Calculated properties

* ordered Hf$_{0.25}$Zr$_{0.25}$Ti$_{0.5}$O$_2$ in Pm: DFT (PBE) calculated band gap 2.90 eV
* Si$_2$GeO$_6$ in C2: vdW-DF-C09 volume 12.1 Å³/atom
* fluorite-type MgF$_2$, pressure: 8 GPa: GW (G0W0 from LDA) calculated smallest direct gap 12.12 eV; vs measured: MgF2 (P42/mnm) at ambient pressure: band gap = 12.4 eV (reflectance)
* In$_4$GaAlN$_6$ in Cm: r2SCAN+D3(BJ) calculated smallest direct gap 1.007 eV